## Ba2AgAuSb2 in Pc
GGA-PBEsol results
lowest optical phonon at the zone centre (negative if imaginary): 43.97 cm⁻¹

## CaMg5As4 in P-3m1
PET-OMAD-S (machine-learned potential) results
formation energy: -0.78 eV per atom

## CrMnAl in I4mm
GGA-PBEsol results
bulk modulus: 213 GPa

## Al5P4As in I-4m2, -2.4% [100] uniaxial strain
MS-B86bl results
energy relative to the unstrained cell: 5.167 meV/atom
uniaxial stress, positive in tension: -3.240 GPa

## YIn4GaN6 in C2/m, keeping the ScIn4GaN6 lattice
GGA-PBEsol results
calculated smallest direct gap: 0.393 eV

## La6Cu2SiGeSe14 in P3
HSE results
formation energy: -1.65 eV per atom

## K2YO6I in Fm-3m, biaxially strained by +2% in the (001) plane
r2SCAN+rVV10 results
volume: 14.2 Å³ per atom

## Fe4PdPt3 in I4/mmm
LDA results
density of states within about 0.2 eV of the Fermi level: 0.734 states/eV per atom
spin polarisation near the Fermi level: -41.54 %
largest spin moment on one atom: 2.823 μB

## ScIr2Ga in Fm-3m, biaxially strained by -2% in the (110) plane
r²SCAN results
density: 14.17 g/cm³
mean distance to the nearest neighbour: 2.634 Å
shortest distance from Ir to its first shell of neighbours: 2.632 Å
longest distance from Ir to its first shell of neighbours: 2.706 Å
strain normal to the (110) plane: 1.564 %

## nitrosyl fluoride in P212121, at a pressure of 1.5 GPa
r2SCAN+D3(BJ) results
remark: doubtful: it relaxed to a cell whose proportions differ from the given one's by over 8%
volume: 12.1 Å³ per atom

## Cu2VS4 in P-42m
rVV10 results
lowest optical phonon at the zone centre (negative if imaginary): 75.30 cm⁻¹

## Cs2MoBr5 in P4/mmm
HSE results
remark: not the ground state
formation energy: -1.44 eV per atom

## ZrSb2 in P4/nmm
r²SCAN results
volume: 24.6 Å³ per atom
measured: ZrSb2 (Pnnm): volume 24.13 Å³/atom (diffraction)

## WFe2Ni in P4/mmm, at 7.5 GPa
PET-OMat-S (machine-learned potential) results
remark: without LO-TO splitting
highest zone-center phonon frequency: 290 cm⁻¹

## In2ZnGeN4 in I-4
PET-OMAD-S (machine-learned potential) results
remark: without LO-TO splitting
highest zone-center phonon frequency: 666 cm⁻¹

## TaNbSi3C5 in P3m1, at a pressure of 1.5 GPa
HISS+SOC results
volume: 11.6 Å³ per atom